Computed values

rock-salt BaS (space group Fm-3m), -1.5% biaxial strain in the (111) plane by revPBE → average volume per atom 33.7 Å³/atom [experiment: unstrained BaS (Fm-3m): volume = 32.58 Å³/atom (diffraction)]
rock-salt zirconium mononitride, (001)-plane biaxial strain: -0.75% by WC → average volume per atom 11.8 Å³/atom [experiment: unstrained ZrN (Fm-3m): volume = 11.99 Å³/atom (diffraction)]
intermetallic NbRuAl2 (space group I-4m2) by r2SCAN+SOC → average volume per atom 15.1 Å³/atom
zinc-blende GaAs (space group F-43m), at 6 GPa by DFT (PBEsol) → average volume per atom 21.1 Å³/atom [experiment: GaAs (F-43m) at ambient pressure: volume = 22.59 Å³/atom (diffraction)]
intermetallic Li5Cd2 (space group R-3m) by DFT (PBEsol) → average volume per atom 17.7 Å³/atom
antiperovskite Sc3InC (space group Pm-3m) by DFT (LDA) → average volume per atom 17.6 Å³/atom
wurtzite zinc sulphide, under 16 GPa pressure by PET-MAD-S 1.6+D3(BJ) (machine-learned potential) → average volume per atom 16.6 Å³/atom [experiment: ZnS (P63mc) at ambient pressure: volume = 19.81 Å³/atom (diffraction)]
B2 CdAg by DFT (PBE) → average volume per atom 19.4 Å³/atom [experiment: volume = 18.46 Å³/atom (diffraction)]
ordered InP0.75As0.25 (space group R3m) by PET-OMAD-S (machine-learned potential) → average volume per atom 26.1 Å³/atom
Ba2CuO2Br (space group R-3m) by PET-OMAD-S (machine-learned potential) → average volume per atom 25.5 Å³/atom [experiment: volume = 25.94 Å³/atom (diffraction)]
NaI (space group Fm-3m) by DFT (PBEsol) → average volume per atom 32.8 Å³/atom [experiment: volume = 33.90 Å³/atom (diffraction)]
antifluorite lithia by PET-OMAD-S (machine-learned potential) → average volume per atom 8.0 Å³/atom [experiment: volume = 8.18 Å³/atom (diffraction)]